EAM (force field) predicts that MoSi2-type Au2Al (pressure: 16 GPa) has a lowest optical phonon at the zone centre (negative if imaginary) of 114.5 cm⁻¹.
DFT-PBE predicts that GeSi2O6 (C2, monoclinic) ((001)-plane biaxial strain: +0.8%) has an energy relative to the unstrained cell of 0.175 meV/atom and a mean in-plane stress, positive in tension of 0.608 GPa.
DFT-PBE gives Bi2TiAlO6 (Amm2, orthorhombic) a density of states within about 0.2 eV of the Fermi level of 0.366 states/eV per atom, a spin polarisation near the Fermi level of 41.48 % and a largest spin moment on one atom of 0.314 μB.
PET-OMat-S (machine-learned potential) predicts that Mn4InAlC2 (P-6m2, hexagonal) has a bulk modulus of 154 GPa.
PET-OMat-S (machine-learned potential) predicts that CoB (Pnma, orthorhombic) (-2.4% [010] uniaxial strain) has an energy relative to the unstrained cell of 4.995 meV/atom and a uniaxial stress, positive in tension of -8.239 GPa.
PET-MAD-S 1.6+D3(BJ) (machine-learned potential) gives HfZrTi2S8 (P3m1, trigonal) a shear modulus (Hill average) of 26.85 GPa, a Young's modulus (Hill average) of 66.17 GPa, an elastic constant C11 of 139.5 GPa, an elastic constant C12 of 27.07 GPa, an elastic constant C13 of 11.76 GPa and an elastic constant C33 of 46.09 GPa.
PET-OMat-S (machine-learned potential) gives CsBiMo2O8 (P-3m1, trigonal) (remark: without LO-TO splitting) a top optical phonon of 881 cm⁻¹.
DFT (LDA) predicts that Cu2GaAlO4 (C2/m) (remark: doubtful) has a hole mass (harmonic mean over directions) of 1.011 m_e.
MACE-MPA-0 (machine-learned potential) gives Mn2Cu3 (I4/mmm, tetragonal) (-1% [100] uniaxial strain) an energy relative to the unstrained cell of 0.021 meV/atom and a uniaxial stress, positive in tension of -0.062 GPa.
r2SCAN+rVV10 gives a free-standing 2D crystal of CoCl2 an electron affinity of 5.34 eV.
LAK predicts that HfNbS4 (I-4m2, tetragonal) (pressure: 5 GPa) has a density of states within about 0.2 eV of the Fermi level of 0.345 states/eV per atom.
DFT-PBEsol predicts that zinc-blende InP (F-43m) (-2.25% uniaxial strain along [110], other dimensions held) (remark: without LO-TO splitting) has a top optical phonon of 305 cm⁻¹. When unstrained InP (zinc blende (B3), F-43m) is measured, the highest zone-centre phonon is 306.9 cm⁻¹ (confocal micro-Raman).
HSE06@PBE gives Mg4SSeTe2 (Imm2, orthorhombic) a calculated band gap of 1.66 eV.
DFT (r2SCAN) predicts that VAsH (Cmmm, orthorhombic) (remark: not the ground state; doubtful: it includes the strain energy of another functional's geometry) has an energy of formation of -0.19 eV per atom.
PET-OMat-S (machine-learned potential) gives LaPt3B (P6/mmm, hexagonal) an elastic constant C44 of 24.87 GPa, a Poisson's ratio (Hill average) of 0.264, a longitudinal speed of sound in a polycrystal of 3.156 km/s, a transverse speed of sound in a polycrystal of 1.788 km/s and an elastic Debye temperature of 227.3 K.
DFT (r2SCAN) predicts that ScGaO3 (Cm, monoclinic) ((010)-plane biaxial strain: -1.6%) has a mean electron mass of 0.46 electron masses.
DFT-PBEsol gives 4H-BaSrMn2O6 ((0001)-plane biaxial strain: +1%) (remark: not the ground state) a largest spin moment on one atom of 2.643 μB, an energy relative to the unstrained cell of 1.909 meV/atom and a mean in-plane stress, positive in tension of 2.703 GPa.
PET-OMat-S (machine-learned potential) predicts that a free-standing 2D crystal of Mg2SiSe6S (ε_biax = +0.75% in plane) (remark: doubtful: the cells may differ in a second way, such as a distortion that only some of them made, so their differences needn't come from the stated change) has an energy relative to the unstrained cell of 43.51 meV/atom and a mean in-plane stress, positive in tension of 2.640 N/m.
DFT-PBEsol predicts that DyNiSb (F-43m) (remark: doubtful) has an energy of formation of -0.87 eV per atom.
PET-OMat-S (machine-learned potential) predicts that Hf2V (P-3m1, trigonal) has an elastic constant C44 of 37.17 GPa.
LAK predicts that SnSi4CGe4 (R3m, rhombohedral) (pressure: 9 GPa) has a density of states within about 0.2 eV of the Fermi level of 0.058 states/eV per atom.
DFT (LDA) predicts that hexagonal close-packed Ag (-3% biaxial strain parallel to (0001), zero out-of-plane strain) has a mean Fermi velocity of 13.15 10⁵ m/s and a mean in-plane stress, positive in tension of -11.53 GPa.
DFT-PBEsol gives FeBi (Cmcm) (remark: not the ground state) an energy of formation of 0.50 eV per atom.
DFT-PBEsol predicts that GaScAl2O6 (I-42m) has a calculated band gap of 2.22 eV.